MgCd3Hg2Te6 in C2 by r2SCAN0 => calculated smallest direct gap 2.028 eV
Y6WO12 in #148, at 12 gigapascals by HSE06 => calculated smallest direct gap 4.460 eV, median energy of the optical transitions 10.76 eV
ScGe2BiTe5 in #156, -2% (0001) biaxial strain by evGW0@r2SCAN => calculated smallest direct gap 0.907 eV
Al3GaBP5 in #8, [001] axis strained by +2%, remaining dimensions unchanged by LDA => calculated smallest direct gap 1.035 eV
Ba2GaNbO6 in #123 by TASK => calculated smallest direct gap 1.999 eV
CuGaTe2 in #6, +0.8% (001) biaxial strain by HSE06+D3(BJ) => calculated smallest direct gap 0.909 eV; vs lab value: unstrained CuGaTe2 (chalcopyrite, I-42d): band gap = 1.23 eV
TaNbI6Br2 in #5, +1.5% axial strain in the [010] direction by MN12-SX => calculated smallest direct gap 1.233 eV
Cd2TaN3 in C2/m, +0.8% uniaxial strain along [100] by HSE06 => calculated smallest direct gap 2.246 eV, energy relative to the unstrained cell 0.552 meV/atom, uniaxial stress, positive in tension 1.752 GPa
InAl5As4P2 in P3m1, at 4 GPa by PBEsol => calculated smallest direct gap 1.716 eV
Ca2TiSnPN3 in Pm, -1.2% biaxial strain in the (001) plane by HSE06 => calculated smallest direct gap 0.873 eV, energy relative to the unstrained cell 3.184 meV/atom, mean in-plane stress, positive in tension -2.741 GPa
Ga4AlP5 in I-4m2, at 1.5 GPa by PBEsol => calculated smallest direct gap 1.411 eV
C4H6N2O2Ge in Pmmn by DD-r2SCANH => calculated smallest direct gap 9.094 eV
C10H8N2O2 in #14 by HSE06+D3(BJ) => calculated smallest direct gap 4.026 eV
SrCuSeF in #129, -0.75% (001) biaxial strain by MS2 => calculated smallest direct gap 1.566 eV; vs lab value: SrCuSeF (P4/nmm): optical gap = 2.8 eV (at an unstated temperature, by optical transmission, on a film)
Na2InBS4 in #82 by HSE06 => calculated smallest direct gap 3.691 eV
Lu2SSe2 in #71, +1% axial strain in the [001] direction by LDA => calculated smallest direct gap 1.294 eV
C14H14N4O6 in #2, at 6 gigapascals by rVV10 => calculated smallest direct gap 2.012 eV
Ba2LaTaO6 in #148, -1.5% (11-20) biaxial strain by HSE06 (remark: doubtful: the cells may differ in a second way, such as a distortion that only some of them made, so their differences needn't come from the stated change) => calculated smallest direct gap 5.236 eV, hole mass (harmonic mean over directions) 1.470 m_e, energy relative to the unstrained cell 4.284 meV/atom, mean in-plane stress, positive in tension -2.998 GPa
LiLuNiPb in #216, +0.5% (001) biaxial strain by LDA (remark: doubtful: the k-points may have missed a band edge, or a crossing of bands) => calculated smallest direct gap 0.856 eV
PbGeAs2 in #122 by HSE06 => calculated smallest direct gap 0.270 eV, median energy of the optical transitions 2.180 eV
ZnTe in #136 by HSE06 => calculated smallest direct gap 2.242 eV, median energy of the optical transitions 5.363 eV; vs lab value: ZnTe (F-43m): band gap = 2.26 eV
Sr5Bi2OTe in #123 by DD-PBE0 => calculated smallest direct gap 1.243 eV
HfSn2Se3S3 in R3 by HSE06+D3(BJ) => calculated smallest direct gap 1.569 eV
pyrochlore Y2Zr2O7, +1.2% axial strain in the [001] direction by HSEsol => calculated smallest direct gap 4.391 eV